NOV (space group I41md, #109)
functional: r2SCAN+rVV10
cell volume per atom: 11 Å3/atom

cubic N4Zr3, ε_biax = +2% in the (001) plane
functional: Hartree-Fock
remark: without LO-TO splitting
maximum zone-center phonon frequency (no LO-TO splitting): 772 1/cm

LaLuNb2O8 (space group I-4, #82)
functional: HSE
cell volume per atom: 13 Å3/atom

AlAs2BaCu (space group I-4m2, #119)
functional: PET-OMAD-S (machine-learned potential)
frequency of the lowest Γ-point optical mode (negative values denote imaginary frequencies): 61.94 1/cm

S5SeTi2Zr (space group P3m1, #156)
functional: r2SCAN+D3(BJ)
N(E) within ~0.2 eV of EF: 0.095 states/eV per atom

2H-CuO2Sc, pressure: 2.5 GPa
functional: mBJ
calculated minimum vertical band gap: 2.469 eV
experimental value: CuO2Sc (3-layer polytype, R-3m) at ambient pressure: optical gap = 3.88 eV (powder, UV-vis absorption spectra)

AuIn4Ni3 (space group Im-3m, #229)
functional: r2SCAN-L
N(E) within ~0.2 eV of EF: 0.387 states/eV per atom

Cl2Cs2F2KRb (space group P2/m, #10)
functional: r²SCAN
E_form: -2.4 eV atom⁻¹

MgPb3SnS5 (space group R3m), -3.6% uniaxial strain along [0001]
functional: GGA-PBEsol
cell volume per atom: 23 Å3/atom

AsBi3Ca2Sr2Zn2 (space group Cm, #8)
functional: r2SCAN+D3(BJ)-ATM
E_form: -0.9 eV atom⁻¹

Cs2ORb4Te2 (space group C2/m, #12)
functional: r²SCAN
one-third of the trace of the high-frequency dielectric tensor: 3.826
mean long-wavelength refractive index: 1.956

Li2O4U (space group I4/mmm, #139)
functional: r²SCAN
cell volume per atom: 14 Å3/atom
experimental value: Li2O4U (Pnma): volume = 11.73 Å³/atom (diffraction)

BaGe2IrRu (space group I-4m2, #119)
functional: HSE
cell volume per atom: 21 Å3/atom

2H-MoTe2 (space group P63/mmc), -1.5% uniaxial strain along [0001]
functional: DD-r2SCANH
calculated minimum vertical band gap: 1.309 eV
experimental value: unstrained MoTe2 (P63/mmc): smallest direct gap = 1.03 eV (room-temperature photoluminescence)

Al4N3P (space group P3m1, #156)
functional: r2SCAN+SOC
E_form: -1.1 eV atom⁻¹

AlAu2Hf (space group P63/mmc, #194)
functional: r²SCAN
mass density: 13.67 g/cm³
mean NN distance: 2.721 Å
a-axis length: 4.410 Å
c: 8.644 Å
⟨d⟩ from the Hf site to its 8 NNs: 2.908 Å

MoCu4Al3 (space group P4/mmm)
functional: GGA-PBEsol
cell volume per atom: 13 Å3/atom

GeSiZr4 (space group I422, #97), ε_biax = -1.5% in the (100) plane
functional: LDA (VWN)
calculated band gap: 0.0 eV

Co4Cr3Ge2 (space group P-3m1, #164)
functional: GGA-PBEsol
aggregate shear-wave velocity VS: 2.930 km/s
θD^el: 437.7 K

LuZnPO (space group R-3m)
functional: r²SCAN
mass density: 7.583 g/cm³
mean NN distance: 2.269 Å
a-axis length: 3.821 Å
c: 29.85 Å
⟨d⟩ from the Lu site to its 4 NNs: 2.252 Å

Cu3In4 (space group Cmmm, #65)
functional: GGA-PBEsol
E_form: 0.1 eV atom⁻¹

AgIr7 (space group P4/mmm), -1.5% biaxial strain in the (110) plane, other dimensions held
functional: HSE12s+SOC
calculated band gap: 0.0 eV

Ag2Br2HgI2 (space group P1, #1), ε_biax = -0.75% in the (010) plane
functional: r²SCAN
remark: without LO-TO splitting
maximum zone-center phonon frequency (no LO-TO splitting): 143 1/cm

Ta2WTi (space group Fm-3m), on the lattice of Ta2WCu
functional: MS2
calculated band gap: 0.0 eV

AgAuBr4 (space group C2/c, #15)
functional: rVV10
cell volume per atom: 28 Å3/atom

Al2GeN4Zn (space group Pm, #6)
functional: r2SCANh
cell volume per atom: 11 Å3/atom

Au2GeSe3 (space group Imm2, #44)
functional: GGA-PBEsol
remark: without LO-TO splitting
maximum zone-center phonon frequency (no LO-TO splitting): 244 1/cm

WNi2 (space group Immm)
functional: vdW-DF-cx
remark: without LO-TO splitting
maximum zone-center phonon frequency (no LO-TO splitting): 273 1/cm

NiSn (space group P63/mmc, #194)
functional: r²SCAN
N(E) within ~0.2 eV of EF: 0.501 states/eV per atom
average electron speed at the Fermi level: 7.240 10⁵ m/s

AgO2Sc (space group P63/mmc, #194), ε_biax = -1% in the (0001) plane
functional: vdW-DF-cx
directional harmonic mean hole mass ⟨1/mh*⟩⁻¹: 1.459 mₑ
energy relative to the unstrained structure: 1.970 meV atom⁻¹
average in-plane normal stress (+ tensile, − compressive): -2.380 GPa

Cd2S3Se2Zn3 (space group R3m, #160)
functional: GGA-PBEsol
single-crystal elastic constant C13: 42.87 GPa
single-crystal elastic constant C33: 122.7 GPa
single-crystal elastic constant C44: 19.90 GPa
isotropic Poisson ratio (VRH): 0.334
polycrystalline longitudinal sound velocity: 4.365 km/s
aggregate shear-wave velocity VS: 2.180 km/s

Mo3Ta2Ti (space group Cmm2, #35)
functional: r²SCAN
E_form: 0.0 eV atom⁻¹